{"compound": "UOTe", "space_group": "P4/nmm", "system": "Cl_O, site fraction 1/8", "method": "GGA-PBEsol", "remark": "doubtful", "density of states within about 0.4 eV of the Fermi level [states/eV per atom]": 1.726, "spin polarisation near the Fermi level [%]": 93.47}
{"compound": "Si11C", "space_group": "P-4m2", "system": "V_Si⁰ (site 5 of 6), Si-rich limit, 48-atom supercell", "method": "AM05", "remark": "doubtful: it includes the strain energy of another functional's geometry", "defect formation energy [eV]": 3.06}
{"compound": "ordered In1.5Al2.5N3P", "space_group": "P3m1", "system": "In_i⁰, supercell of 64 atoms", "method": "r²SCAN", "largest shift of a host atom [Å]": 0.881}
{"compound": "D022 TaAl3", "space_group": "I4/mmm", "system": "Bi substituting for Al (site 1 of 2), 1 in 27", "method": "PET-MAD-S 1.6 (machine-learned potential)", "substitution energy [eV]": 3.40}
{"compound": "TiMo3Se7Te", "space_group": "P1", "system": "Bi_Se (site 3 of 7), site fraction 1/14", "method": "optB88-vdW", "density of states within about 0.4 eV of the Fermi level [states/eV per atom]": 0.554}
{"compound": "Cs4CrSe4", "space_group": "I-42m", "method": "GGA-PBEsol", "energy of formation [eV/atom]": -0.94}
{"compound": "Mg2LaAs2", "space_group": "P-3m1", "method": "GGA-PBEsol", "bulk modulus [GPa]": 66}
{"compound": "Co2PdNi4", "space_group": "R-3m", "system": "(11-20) surface, t_film = 5.0 Å", "method": "r²SCAN", "mean distance to the nearest neighbour [Å]": 2.392, "distance between the film's outermost nuclei [Å]": 4.307, "shortest distance between two atoms [Å]": 2.350}
{"compound": "alpha-As2Te3", "system": "Cr_Te (site 3 of 3), site fraction 1/18", "observed": "undoped As2Te3 (monoclinic, C2/m): band gap 1.0 eV (0 K)", "method": "LDA", "remark": "doubtful: the run may have ended in a false, metastable or unconverged electronic or spin state", "computed widest gap near the Fermi level [eV]": 0.222, "computed gap between filled and empty levels [eV]": 0.000}
{"compound": "Sc3NiGa3Ge2", "space_group": "P31m", "system": "Si_Ge, site fraction 1/6", "method": "GGA-PBEsol", "density of states within about 0.4 eV of the Fermi level [states/eV per atom]": 0.473}
{"compound": "Pt5Al", "space_group": "P4/mmm", "method": "WC", "density of states within about 0.2 eV of the Fermi level [states/eV per atom]": 1.137}
{"compound": "La2Pd6B", "space_group": "R-3m", "system": "(0001) surface, 20.5 Å film", "method": "HSE", "density of states within about 0.2 eV of the Fermi level [states/eV per atom]": 0.259}
{"compound": "LaPt4Al3", "space_group": "C2/m", "method": "r²SCAN", "remark": "doubtful: two programs disagree under PBEsol", "refractive index at 193 nm": 1.760}
{"compound": "LaNiO3", "space_group": "Imma", "system": "V_O⁰ (5-fold site), supercell of 40 atoms", "method": "HISS", "net spin moment of the cell [μB]": 8, "largest spin moment on one atom [μB]": 1.568}
{"compound": "CaHf2Ir2", "space_group": "I4/mmm", "system": "(100) surface, t_film = 6.6 Å", "method": "r²SCAN", "density of states within about 0.2 eV of the Fermi level [states/eV per atom]": 0.786}
{"compound": "YbAl2Ge2", "system": "(0001) film, about 14 Å thick", "method": "LDA", "remark": "doubtful", "work function [eV]": 4.24}
{"compound": "Mn2Ga3", "space_group": "P4/m", "method": "MACE-MPA-0 (machine-learned potential)", "shear modulus (Hill average) [GPa]": 41.37, "Young's modulus (Hill average) [GPa]": 107.7, "elastic constant C11 [GPa]": 133.8, "elastic constant C12 [GPa]": 57.18, "elastic constant C13 [GPa]": 73.89, "elastic constant C33 [GPa]": 136.8}
{"compound": "SrCo2N2", "space_group": "I4/mcm", "system": "(100) surface, 9.0 Å film", "method": "HISS", "remark": "doubtful: it includes the strain energy of another functional's geometry", "surface energy [J/m2]": 1.69}
{"compound": "Pt3ZnSb2", "space_group": "Cmcm", "method": "SevenNet-l3i5 (machine-learned potential)", "volume [Å³/atom]": 20.1}
{"compound": "ordered Hf0.5Ti0.5NiSi", "space_group": "R3m", "system": "(11-20) surface, t_film = 7.9 Å", "method": "r²SCAN", "ionization energy [eV]": 4.09}
{"compound": "La2Pd2SiAs", "space_group": "P-6m2", "system": "(11-20) surface, t_film = 10.7 Å", "method": "HSE", "density of states within about 0.2 eV of the Fermi level [states/eV per atom]": 0.519}
{"compound": "hexagonal MgB2", "observed": "volume 9.68 Å³/atom (diffraction)", "method": "r²SCAN+rVV10", "volume [Å³/atom]": 9.5}
{"compound": "CuSn2GaO4", "space_group": "C2/m", "method": "r²SCAN+D3(BJ)-ATM", "hole mass (harmonic mean over directions) [m_e]": 1.013}
{"compound": "ordered Cd0.8Hg0.2Se0.2Te0.8", "space_group": "Cm", "method": "r²SCAN", "lattice constant a [Å]": 7.921, "lattice constant b [Å]": 22.94, "lattice constant c [Å]": 4.594}
{"compound": "Ag2GeS3", "space_group": "Cc", "system": "(010) surface, t_film = 6.0 Å", "method": "r²SCAN+D3(BJ)-ATM", "electron affinity [eV]": 4.57}
{"compound": "VW5N6", "space_group": "P-6m2", "system": "Vac_W⁰ (site 3 of 3), pure-element reservoirs, 48-atom supercell", "method": "MACE-MPA-0 (machine-learned potential)", "defect formation energy [eV]": 0.07}
{"compound": "CoPbO6At", "space_group": "P312", "system": "(11-20) surface, 7.8 Å film", "method": "r²SCAN", "surface energy [J/m2]": 0.70}
{"compound": "ScNiGa5", "space_group": "P4/mmm", "system": "neutral Ni vacancy, 28-atom cell, from the pure elements", "method": "r²SCAN", "defect formation energy [eV]": 1.61}
{"compound": "MnFe6Ni7", "space_group": "P4/mmm", "method": "SevenNet-l3i5 (machine-learned potential)", "elastic constant C44 [GPa]": 122.1, "Poisson's ratio (Hill average)": 0.361}
{"compound": "MgH2OCl2", "space_group": "Pnma", "system": "(001) surface, t_film = 16.9 Å", "method": "HSE12", "computed band gap [eV]": 3.73}
{"compound": "W2Co3Pt4", "space_group": "C2/m", "system": "(110) surface, t_film = 10.3 Å", "method": "r²SCAN", "remark": "doubtful", "work function [eV]": 4.49}
{"compound": "MoSi2C3", "space_group": "P63mc", "system": "P_C (next to 3 Mo and 1 Si), site fraction 1/24", "method": "LDA", "density of states within about 0.4 eV of the Fermi level [states/eV per atom]": 0.324}